Calculated properties

Compound  Space group  Case  Functional  Remark  Result  observed
Ti3TaMo8  Immm  Fe substituting for Mo (next to 4 Mo, 1 Ta and 3 Ti), 1 in 24  HSE06 hybrid DFT  -  substitutional energy 1.48 eV  -
TeSe3O8  Pm  -  RS-DDH  -  onset energy of strong light absorption (abs. coeff. 10/μm) 5.847 eV; R at 589 nm 11.35 %; refractive index at a wavelength of 589 nm 2.016; imaginary part of the refractive index at 589 nm 0.000; refractive index at a wavelength of 193 nm 3.034; imaginary part of the refractive index at 193 nm 0.918  -
CsCl-type YbCd  -  point defect Pb_Cd, on 1 of 16 sublattice sites  r²SCAN+rVV10  -  substitutional energy -0.71 eV  -
(001)-oriented cubic IrAsTe surface  P2_13  6.2 Å thick film  GGA-PBEsol  -  conduction band minimum below the vacuum level 4.52 eV  -
orthorhombic Sr3LaTaAl3O12  Amm2  point defect V_Sr⁰ (site 1 of 2), relative to the pure elements, supercell of 40 atoms  WC  doubtful: it includes the strain energy of another functional's geometry  ΔEf 9.21 eV  -
double perovskite Ca2NiWO6  -  point defect N_O (site 3 of 3), on 1 of 24 sublattice sites  HSE06 hybrid DFT  -  length of lattice vector a 5.395 angstrom; unit-cell parameter b 5.531 angstrom; lattice parameter c 9.328 angstrom; average distance from the impurity site to the 2 nearest atoms 1.858 angstrom; lattice volume change on a per-atom basis -0.819 %  -
cubic Sc6Al2O  Fm-3m  -  SCAN+rVV10  -  volume per atom 19.0 Å3/atom  -
Ra2LaOsO6  Fm-3m  (110) surface, 9.1 Å film  GGA-PBEsol  not the ground state; doubtful  density of states within about 0.2 eV of the Fermi energy 0.241 states/eV per atom; electron spin polarization in an energy window around EF 77.17 %; largest on-site spin moment 1.024 μB  -
monoclinic WTiO4  P2_1  point defect V_Ti⁰, relative to the pure elements, supercell of 24 atoms  GGA-PBEsol  -  ΔEf 4.08 eV  -
ZrW2MoN2  P4mm  (110) surface, 4.3 Å film  HSE12+SOC  -  E_vac − EF 3.86 eV  -
CdZnSSe  P-4m2  Cu substituting for Zn (next to 4 S), 1 in 8  HSE06 hybrid DFT  -  calculated maximum bandgap in the neighbourhood of the Fermi energy 1.151 eV; calculated electronic gap between occupied and empty levels 0.689 eV; total spin moment per cell 1 μB; largest on-site spin moment 0.527 μB  Cd0.5Zn0.5S0.5Se0.5 (wurtzite, P63mc): band gap 2.45 eV (film, 300 K, optical transmission)
cubic Mg6NiO8  Fm-3m  -  PBEsol+DMFT  -  largest long-lived d-shell local moment in the paramagnetic state 0.042 μB; maximum equal-time d-shell moment 1.171 μB  -
(001)-oriented cubic V2Al3 surface  P4_132  8.3 Å thick film  HSEsol  -  calculated band gap 0.00 eV  -
rhombohedral BiFeO3  R-3c  -  r2SCAN meta-GGA  -  largest on-site spin moment 4.148 μB  BiFeO3 (R3c): ordered moment 3.75 μB (for Fe)
tetragonal ordered TiPtGe0.25Si0.75  I-42m  point defect Cu_i⁰, supercell of 24 atoms  r2SCAN meta-GGA  -  max. displacement of host atoms 0.090 angstrom  -
(001)-oriented monoclinic Ca2W2N5 surface  C2/m  11.4 Å thick film  optB88-vdW  -  density of states within about 0.2 eV of the Fermi energy 0.272 states/eV per atom  -
(10-10)-oriented hexagonal YSc2Al6 surface  P6/mmm  13.4 Å thick film  DFT-LDA  -  E_vac − EF 4.52 eV  -
Sc4AuSeS2  P2/m  neutral Se vacancy, 32-atom cell, from the pure elements  GGA-PBEsol  -  ΔEf 3.67 eV  -
tetragonal Ti4IrRh  P4/mmm  point defect V_Ti⁰ (next to 1 Ir, 4 Rh and 9 Ti), relative to the pure elements, supercell of 24 atoms  rSCAN  doubtful: it includes the strain energy of another functional's geometry  ΔEf 3.44 eV  -
(100)-oriented tetragonal BaCoAuP surface  P4/nmm  3.8 Å thick film  r2SCAN meta-GGA  -  net spin moment 0.25 μ_B/atom  -
tetragonal Fe7Ir  I4/mmm  point defect V_Fe⁰ (site 1 of 3), supercell of 32 atoms  GGA-PBEsol  -  average outward movement of the atoms coordinating the defect site -0.043 angstrom; max. displacement of host atoms 0.044 angstrom  -
tetragonal LaScZn2  P4/mmm  point defect Hf_La, on 1 of 8 sublattice sites  r2SCAN meta-GGA  -  substitutional energy 1.08 eV  -
rhombohedral Ti4VC2N3  R3m  point defect Sn_Ti (site 1 of 4), on 1 of 16 sublattice sites  optB88-vdW  doubtful: it includes the strain energy of another functional's geometry  substitutional energy 7.44 eV  -
Ta2Co  I4/mcm  -  GGA-PBEsol  -  density of states within about 0.4 eV of the Fermi energy 0.912 states/eV per atom  -
rhombohedral SrNiCuGa  R3m  point defect Zn_Cu, on 1 of 8 sublattice sites  r²SCAN+SOC  -  density of states within about 0.4 eV of the Fermi energy 0.524 states/eV per atom  -
trigonal Ba3Fe3Si2NbO14  P321  -  HISS  not the ground state  calculated maximum bandgap in the neighbourhood of the Fermi energy 4.531 eV; calculated electronic gap between occupied and empty levels 4.531 eV; largest on-site spin moment 4.064 μB  ordered moment 4.04 μB (for Fe, 1.5 K, neutron powder diffraction)
tetragonal HfPd14Al  P4/mmm  point defect C_i⁰, relative to the pure elements, supercell of 32 atoms  MACE-MPA-0 (machine-learned potential)  -  ΔEf 0.33 eV  -
EuFe2Si2  I4/mmm  Ba substituting for Eu, 1 in 5  PET-OMat-S (machine-learned potential)  -  substitutional energy 1.70 eV  -
hexagonal BaSr2Ag6  P6/mmm  point defect Zn_Ag, on 1 of 18 sublattice sites  r2SCAN meta-GGA  -  length of lattice vector a 8.274 angstrom; lattice parameter c 4.188 angstrom; average distance from the impurity site to the 3 nearest atoms 2.635 angstrom; lattice volume change on a per-atom basis -0.472 %  -
In5P3As2  R-3m  -  SevenNet-0 (machine-learned potential)  without LO-TO splitting  highest Γ-point phonon frequency 201 cm-1  -
tetragonal Mg5RhAg  P4/mmm  point defect Pd_Rh, on 1 of 4 sublattice sites  LDA (VWN)  -  density of states within about 0.4 eV of the Fermi energy 0.416 states/eV per atom  -
cubic LuF3  Pm-3m  point defect Cl_F, on 1 of 24 sublattice sites  r2SCAN meta-GGA  -  substitutional energy 2.60 eV  -